Simulation summary

| Formula | Space group | Case | experimental value | Theory | Remark | Result |
|---|---|---|---|---|---|---|
| NaGaSn2 | No. 33 | - | - | r²SCAN | - | shear modulus 28 GPa; Young's modulus 69 GPa |
| Pb3ZnO4 | No. 217 | - | - | HSE06 with spin-orbit coupling | - | band gap by HSE06 with spin-orbit coupling 0.00 eV; inversion energy by HSE06 (negative if inverted) -0.05 eV; topological band gap by HSE06 0.00 eV |
| MgCdSb2 | P21/c | temperature: 600, bands: hse06, carriers: electrons, doping: 19 | - | perturbation theory (r2SCAN) | - | electronic permittivity, as AMSET was given it 15.5 |
| β-Y2Si2O7 | C2/m | temperature: 300 | thermal conductivity 5.4 W/(m K) (295 K) | Boltzmann equation in r2SCAN | - | mean lattice thermal conductivity at 300 K by the Boltzmann equation in r2SCAN 8.42 W/(m K); lattice thermal conductivity in r2SCAN at 300 K in the worst direction 6.23 W/(m K); ratio of the lattice thermal conductivity in r2SCAN at 300 K in the best direction to that in the worst 1.7; mean width of the phonons, as a share of their frequency, in r2SCAN at 300 K 1.7 %; share of the lattice thermal conductivity that is tunnelling between modes at 300 K by the Boltzmann equation in r2SCAN 3.41 % |
| GeSiO4 | No. 65 | - | - | r2SCAN+rVV10 | - | energy of formation -2.4 eV/atom |
| (22-1) Na3SnCl7 surface | No. 8 | - | - | r2SCAN+rVV10 | perhaps lowered by a distortion | surface energy 0.2 J/m2 |
| Y2Bi4O8Te | No. 123 | - | - | HSE | - | calculated least direct gap 1.50 eV |
| CaC | No. 63 | - | - | r²SCAN | - | net moment 0.0 μB/atom |
| Al2S3 | No. 33 | - | Al2S3 (α, P61): band gap 4.1 eV (300 K) | HSE | - | calculated least direct gap 2.88 eV |
| HfTi3W2Al2 | No. 224 | - | - | GGA-PBEsol | - | volume 16 Å³/atom |
| (111) Pt5Zn4Ga surface | No. 47 | - | - | r²SCAN | - | work function 4.9 eV |
| In4SeS3 | R3m | - | - | r2SCAN+rVV10 | - | volume 27 Å³/atom |
| VMn7Co4Zn2Ga2 | No. 111 | - | - | r²SCAN | - | volume 13 Å³/atom |
| Sc2AsS | P4/mmm | - | - | r2SCAN, from the Fermi surface | - | mean plasma frequency 4.73 eV |
| Ca2NiN2 | No. 139 | - | - | r²SCAN | - | density 3.63 g/cm³; energy above competing phases -55 meV/atom; cohesive energy 4.53 eV/atom |
| Y2ZnAs4 | No. 115 | - | - | GGA-PBEsol | - | net moment 0.0 μB/atom |